compound & symmetry & theory & volume [Å^3/atom] & experimental value \\
\hline
B19 TiPt & No. 51 & HSE06 & 15.3 & TiPt (Pm-3m): volume = 16.26 Å³/atom (diffraction) \\